We ran r²SCAN on Gd₁₁ScAl₂₀O₄₈ [F222] and found that its calculated density is 5.82 g cm⁻³, its E_hull (compound itself excluded from the hull) is 5 meV/atom and its cohesive energy per atom is 6.72 eV atom⁻¹.
When the (201) surface plane of Rb₁₆MgHg₇F₃₂ [Pmmm] is calculated with r²SCAN, the surface energy σ is 0.29 J/m^2.
We ran r²SCAN+rVV10 on zinc orthostannate [Pbam] and found that its K_0 is 174 GPa. Experimentally, Zn2SnO4 (inverse cubic spinel, Fd-3m) has a bulk modulus of 150 GPa (300 K, high-pressure synchrotron powder XRD).
When the (101) surface plane of Tl₂MnCl₄ [P2₁/m] is calculated with r²SCAN+rVV10, the surface energy σ is 0.22 J/m^2.
When Li₃Mg₄In [R-3m] is calculated with r²SCAN, the V/N is 20.3 Å^3/atom.
We ran the study of adsorption in HSE06 (starting from r²SCAN's structures) on the (110) surface of BeSnP2 [I-42d] and found that its E_ads(H) from HSE06 is -0.71 eV.
When Na₄MgSi₂Se₆ [C2] is calculated with r²SCAN, the ΔH_f is -1.14 eV atom⁻¹.
When Zr₆Rh₇Al₁₆ [Fm-3m] is calculated with r²SCAN, the elastic shear modulus is 82 GPa and the E is 208 GPa.
When KYTe2 [R-3m] is calculated with HSE, the computed E_g (direct) is 3.03 eV and the computed energy gap including spin-orbit interaction is 1.66 eV.
We ran r²SCAN on Ta₅Nb₅Mo₂ [C2/m] and found that its elongation of the equilibrium crystal shape is 1.01, its equilibrium crystal shape (ECS) flatness is 1, its average surface energy of the equilibrium crystal shape is 2.56 J/m^2, its formation energy of a 5 nm nanoparticle is 0.304 eV atom⁻¹ and its Wulff shape sphericity Ψ is 0.95.
We ran r²SCAN on ZrZn₂Ga [P4/mmm] and found that its total magnetic moment per atom is 0.00 μB/atom.
When TlCuZrS3 [Cmcm] is calculated with r²SCAN+rVV10, the computed energy gap is 0.88 eV.
When a dilute Rh solute in MnP-type PdSi [Pnma] is calculated with r²SCAN, the enthalpy of solution of Rh substituting for Pd is -1.89 eV, the Pd-site substitutional solution enthalpy of Rh at solute saturation is -0.07 eV, the misfit volume of substitutional rhodium on the palladium sublattice is -2.5 Å3 and the Rh–vacancy binding energy for Rh on the Pd site is -0.21 eV.
We ran r²SCAN on Fe2Ga [Pnma] and found that its total magnetic moment per atom is 1.67 μB/atom.
When the (210) surface plane of orthorhombic dinickel silicide is calculated with BEEF-vdW, on RPBE's structures, the H adsorption energy (BEEF-vdW) is -0.36 eV, the S adsorption energy (BEEF-vdW) is -1.56 eV and the E_ads(H) − E_ads(S) (BEEF-vdW) is 1.20 eV.
We ran r²SCAN+rVV10 on NbCoSn [F-43m] and found that its DOS effective mass of electrons m_de is 3.06 m_e, its valence-band DOS effective mass is 6.26 m_e, its minimum CB to CB+1 separation ΔE_min around the CBM is 0.10 eV, its electron effective mass in the lightest direction is 1.44 m_e, its maximum directional electron effective mass is 1.44 m_e and its energy separation between the CBM and the opposite-spin conduction band edge is 0.00 eV.